Calculated properties

crystal	symmetry	system	method	cell volume per atom [Å^3/atom]	expt.
4H-SiC	P63mc	started as P63mc (form 2)	WC	10.5	SiC (R3m): volume 10.36 Å³/atom (diffraction)
Ga$_3$AlP$_3$As	Cm	-1.5% [010] uniaxial strain	MACE-MPA-0 (machine-learned potential)	21.4	-
Ga$_2$Se$_2$Te	R$\bar{3}$m	-	r2SCAN+rVV10	23.6	Ga2Se2Te (I41md): volume 28.26 Å³/atom (diffraction)
B2 AuZn	Pm$\bar{3}$m	-3.6% equibiaxial strain in (001)	GGA-PBEsol	15.3	unstrained AuZn (Pm-3m): volume 16.23 Å³/atom (diffraction)